Computed values

At the PBE level, the (101̄0) face of w-InN (9.2 Å film) shows a calculated band gap of 0.38 eV. Experiment gives bulk InN (P63mc) a band gap of 0.7 eV (300 K, direct).
According to r2SCAN+rVV10, the (0001) face of geikielite (MgTiO₃) (R3̄) (9.2 Å film) has a calculated band gap of 4.11 eV. In the lab, bulk MgTiO3 (R-3) shows a band gap of 3.7 eV (298 K).
At the LDA level, the (110) surface of InPbTe2 (P4/mmm) (9.5 Å film) shows a calculated band gap of 0.00 eV.
At the PBE level, the (010) surface of TiMo (Cmmm) (21.0 Å film) shows a calculated band gap of 0.00 eV.
According to PBEsol, the (010) surface of ZrO2 (Pnma) (5.1 Å film) has a calculated band gap of 3.59 eV. When bulk ZrO2 (P21/c) is measured, the band gap is 5.5 eV.
According to PW91, the (001) face of InTe (Fm3̄m) (12.6 Å film) has a calculated band gap of 0.00 eV. Experiment gives bulk InTe (I4/mcm) a band gap of 0.22 eV (polycrystal, optical absorption).
According to LDA, an ultrathin sheet of Sn₃SSe₅ (Cm) (2 layers) has a calculated band gap of 0.67 eV. In experiments on bulk Sn3SSe5 (alloy, P-3m1), the optical gap is 1.41 eV (300 K, piezoreflectance).
According to PBE, ordered AlSb₀.₂₅As₀.₇₅ (P4̄3m) has a calculated band gap of 0.72 eV.
According to WC, the (110) face of TiRuTe (F4̄3m) (4.3 Å film) (remark: doubtful: the gap is so narrow that the bands may be crossed or inverted) has a calculated band gap of 0.04 eV.
At the LDA level, a sheet of MnS2 (P-1) (1 layer) shows a calculated band gap of 0.69 eV. When bulk MnS2 (Pa-3) is measured, the band gap is 2.0 eV (approximate value quoted from Zhou et al.).
According to HSE06@PBE, Ga₃P₂N (Cc) has a calculated band gap of 1.74 eV.
According to HSE06, an ultrathin sheet of ZrSnS₄ (P2/m) (1 layer) has a calculated band gap of 1.10 eV.
According to PBE, MgAg₂SiTe₄ (C2) has a calculated band gap of 0.90 eV.
According to PBE+SOC, a (0001) film of Bi (about 8 Å thick, with Sn for the outermost Bi) has a calculated band gap of 0.00 eV.
According to HSE06, Cs2InBiBr5Cl (I4mm) has a calculated band gap of 1.36 eV.
According to r²SCAN, the (100) face of lautite (CuAsS) (22.9 Å film) (remark: doubtful: the gap is so narrow that the bands may be crossed or inverted) has a calculated band gap of 0.13 eV.